{"formula": "MgSO4", "sg": "Pnma", "xc": "r2SCAN", "volume [Å³/atom]": 11, "expt.": "volume = 11.35 Å³/atom (293 K, diffraction)"}
{"formula": "ThMgAu2Al", "sg": "P4/nmm, No. 129", "xc": "r2SCAN", "volume [Å³/atom]": 21}
{"formula": "K3Ta4N8", "sg": "P-4, No. 81", "case": "(111)-oriented surface", "xc": "r2SCAN", "surface energy [J/m2]": 1.1}
{"formula": "CaCd(AsO4)(OH)", "sg": "C2/c, No. 15", "xc": "a hybrid's calculation of manganese's light (HSE06 ΔSCF on r²SCAN+U's structure, scaled to measurement)", "energy of Mn²⁺'s emission [eV]": 1.96}
{"formula": "Ir3PdSi2", "sg": "P-4m2, No. 115", "case": "(111)-oriented surface", "xc": "r2SCAN", "work function [eV]": 5.2}
{"formula": "LaOI", "sg": "P4/nmm", "case": "(001) surface", "xc": "r2SCAN", "surface energy [J/m2]": 0.0}
{"formula": "ZnRe2N4", "sg": "P6_3/mmc, No. 194", "xc": "r2SCAN", "shear modulus [GPa]": 89, "Young's modulus [GPa]": 236}
{"formula": "Y5Ni2", "sg": "C2/c, No. 15", "case": "(100)-oriented surface, spin polarization neglected", "xc": "r2SCAN", "surface energy [J/m2]": 1.1}
{"formula": "Zr2SbO3", "sg": "P4/nmm, No. 129", "xc": "r2SCAN", "energy of formation [eV/atom]": -2.8}
{"formula": "Li2InBS3", "sg": "Pnma, No. 62", "xc": "r²SCAN+rVV10", "shear modulus [GPa]": 16, "Young's modulus [GPa]": 43}
{"formula": "NdOs4P12 skutterudite", "xc": "r2SCAN", "remark": "4f moments left out", "net moment [μB/atom]": 0.0}
{"formula": "RbCaAgSnO4", "sg": "P2_1/m, No. 11", "xc": "r2SCAN", "volume [Å³/atom]": 16}
{"formula": "tungsten ditelluride", "sg": "Pmn2_1, No. 31", "case": "(001)-oriented surface, slab: large", "xc": "r2SCAN", "adsorption energy of O by r2SCAN [eV]": 2.22, "adsorption energy of OOH by r2SCAN [eV]": 4.51, "adsorption energy of O less that of OOH by r2SCAN [eV]": -2.30}
{"formula": "CsInO2", "sg": "Pna2_1, No. 33", "case": "(110)-oriented surface", "xc": "r2SCAN", "ionization energy [eV]": 3.2}
{"formula": "molybdenum trioxide", "sg": "P2_12_12_1, No. 19", "xc": "r2SCAN", "energy of formation [eV/atom]": -2.0, "expt.": "MoO3 (Pnma): formation enthalpy = -176.5 kcal/mol, or -1.913 eV/atom (291 K)"}
{"formula": "Ba3Sr6In2As6Te3", "sg": "Aem2, No. 39", "xc": "r²SCAN+rVV10", "density [g/cm³]": 4.85, "energy above competing phases [meV/atom]": 56, "cohesive energy [eV/atom]": 3.90}